* In2Ga2NAs3 in Cm: PET-OMAD-S (machine-learned potential) formation energy from the elements -0.15 eV/atom
* Co2NbSi2 in I4/mmm, +0.8% biaxial strain in the (100) plane: HSE06 density of states within about 0.2 eV of the Fermi energy 0.335 states/eV per atom, strain energy E_s 2.149 meV per atom, mean in-plane stress σ_∥ (positive = tensile) 3.374 GPa
* Ag2CdPbTe4 in I-42m: r2SCAN lowest zone-center optical phonon frequency (negative if imaginary) 27.56 1/cm
* Pb4SSe2Te in P4/mmm, -0.5% biaxial strain in the (001) plane: HLE17 computed band gap 0.81 eV
* Si4Ge3Sn in Cm, -2% biaxial strain in the (001) plane: PBEsol density of states within about 0.2 eV of the Fermi energy 0.056 states/eV per atom, strain energy E_s 7.524 meV per atom, mean in-plane stress σ_∥ (positive = tensile) -2.627 GPa
* Ge2SSe3 in Cm: PET-MAD-S 1.6+D3(BJ) (machine-learned potential) V/N 28.6 Å3/atom
* Sc2PBi in P63/mmc, +1% biaxial strain in the (11-20) plane: r2SCAN lowest zone-center optical phonon frequency (negative if imaginary) 56.47 1/cm
* Hf2N2Se in P63/mmc, +1.5% biaxial strain in the (0001) plane: LMBJ computed minimum vertical band gap 2.625 eV
* In6AlSb7 in R3m: PET-OMat-S (machine-learned potential) V/N 35.6 Å3/atom
* Ti3Te2Se in R32: HSE06 computed band gap 0.00 eV
* NaLiPdF6 in P312: WC (remark: doubtful: it includes the strain energy of another functional's geometry) formation energy from the elements -2.09 eV/atom
* TaFePtPd in I-4m2: PBEsol v_L (polycrystal) 4.902 km s⁻¹, transverse elastic wave velocity in the polycrystal 2.514 km s⁻¹, Debye temperature derived from elastic moduli 345.1 K
* GdCoGe3 in Fmm2: PBEsol+U magnetic moment per atom 1.41 μ_B/atom
* MnFe2Si in Fm-3m, +1.6% biaxial strain in the (110) plane: WC magnetic moment per atom 0.75 μ_B/atom; vs measured: unstrained MnFe2Si (Fm-3m): saturation moment per atom 0.55 μB (polycrystal, 3 K, vibrating sample magnetometry)
* xenon in P63/mmc: vdW-DF3-opt1 V/N 54.9 Å3/atom
* Cu3Sb in I4/mmm, on the lattice of Ni3Sb: r2SCAN electron-phonon resistivity at 300 K 7.1 micro-ohm cm
* Si2GeO6 in Cm: r2SCAN static ε_r 9.8
* MoPdNi2Ge2 in P4mm, -1% uniaxial strain along [001]: SevenNet-l3i5 (machine-learned potential) strain energy E_s 0.685 meV per atom, uniaxial stress σ (positive in tension) -1.591 GPa
* MgCdZn2S4 in Cm, +0.8% biaxial strain in the (001) plane: r2SCAN V/N 21.8 Å3/atom
* MgRh2NiC in P4/mmm: MACE-MPA-0 (machine-learned potential) lowest zone-center optical phonon frequency (negative if imaginary) 78.59 1/cm
* Pd2SSe in P-4m2: LDA lowest zone-center optical phonon frequency (negative if imaginary) 101.2 1/cm
* RbGaPH in P63mc: PET-OMAD-S+D3(BJ) (machine-learned potential) lowest zone-center optical phonon frequency (negative if imaginary) 64.06 1/cm
* CaCdGa3 in I-4m2: BEEF-vdW density of states within about 0.2 eV of the Fermi energy 0.244 states/eV per atom
* Cd2HgS2Se in P1: PBEsol lowest zone-center optical phonon frequency (negative if imaginary) 29.35 1/cm